Calculated properties

With DD-r2SCANH with spin-orbit coupling, we obtain for ordered CuGa0.5Al0.5SeS (space group C2) a computed band gap of 2.30 eV.
With r2SCAN, we obtain for BaMg2Ge2 (space group I4/mmm) a computed band gap of 0.00 eV.
With HSE06, we obtain for NaAg11V12F72 (space group C2/m) a computed band gap of 2.15 eV.
With HSE06, we obtain for Sr2AgO2Cl (space group R-3m) a computed band gap of 4.21 eV.
Calculations on CsCl-type VMn (non-spin-polarized) with r2SCAN yield a computed band gap of 0.00 eV.
Calculations on Zr5CN4 (space group R-3m) with HSE06 yield a computed band gap of 0.00 eV.
Calculations on Mg2CdS3 (space group Fdd2) with r2SCAN yield a computed band gap of 3.08 eV.
With HSE06, we obtain for MgFe2O6 (space group P-31m) a computed band gap of 2.01 eV.
With HSEsol, we obtain for Ca8Y7Bi8RhSe32 (space group C2/m) a computed band gap of 1.27 eV.
With r2SCAN+rVV10, we obtain for Sc3SiN2 (space group P6_3/mmc) a computed band gap of 0.00 eV.
Calculations on Ba2Bi2O5 (space group P2_1/c) with DD-RSH-CAM with spin-orbit coupling yield a computed band gap of 3.58 eV.
With B3LYP, we obtain for stishovite (silicon(IV) oxide) a computed band gap of 7.80 eV. In experiments on it, the optical gap is 8.75 eV (single crystal, 290 K, optical absorption threshold).
Calculations on KHg(NO3)Cl2 (space group P6_3/mmc) with r2SCAN+rVV10 yield a computed band gap of 3.85 eV.
With r2SCAN, we obtain for CsLu2Cu3Se5 (space group Cmcm) a computed band gap of 1.53 eV.
With HSE06, we obtain for ordered ZnGe0.5Si0.5P2 (space group I-4) a computed band gap of 1.87 eV.
Calculations on Mg8NiSc15O32 (space group C2/m) with PBE0 yield a computed band gap of 3.29 eV.
Calculations on Bi3AsS6 (space group P21/m) with HSE06 yield a computed band gap of 1.06 eV.
Calculations on Ga27As26N (space group F-43m) with HSE06 yield a computed band gap of 0.53 eV.
Calculations on scheelite strontium tungsten oxide with HSE06 yield a computed band gap of 6.18 eV.
Calculations on Ni6Zn3In (space group P21/m) with r2SCAN+rVV10 yield a computed band gap of 0.00 eV.
With r2SCAN, we obtain for Ti3TaC2N2 (space group R-3m) a computed band gap of 0.00 eV.
With r2SCAN, we obtain for CaGa2Ge2O8 (space group C2/c) a computed band gap of 3.84 eV.
Calculations on BiCd2VO6 (space group Cmc2_1) with HSE06 yield a computed band gap of 3.56 eV. As measured, it has a band gap of 2.78 eV (powder, 295 K, diffuse reflectance).
With HSE06, we obtain for RhSi31B16P16 (space group C2) a computed band gap of 0.38 eV.
With HSE06, we obtain for ZnPo (space group F-43m) a computed band gap of 0.47 eV.
Calculations on Pt7Sn8TcS8 (space group P1) with r2SCANh yield a computed band gap of 0.97 eV.
Calculations on Ga2AlAsTe3 (space group Cc) with HSE06 yield a computed band gap of 1.36 eV.
With r2SCAN, we obtain for CsCl-type RhIn (space group Pm-3m) a computed band gap of 0.00 eV.
With r2SCANh, we obtain for TiBe16Si15As32 (space group I-4) a computed band gap of 1.59 eV.
With HSE06, we obtain for tristrontium diphosphide (Sr3P2) (space group R-3) a computed band gap of 1.67 eV.
Calculations on Sc8In7RhF48 (space group R-3) with HSE06 yield a computed band gap of 4.68 eV.
With HSE06, we obtain for Gd2Si4CN6 (space group P2_1/c) a computed band gap of 4.25 eV.